Benchmark for LaAlH6 (R-3m)

Lattice constant a: calculated: DFT (PBEsol) 6.427 Å | lab: 6.514 Å (synchrotron powder XRD)
Lattice constant c: calculated: DFT (PBEsol) 6.248 Å | lab: 6.327 Å (synchrotron powder XRD)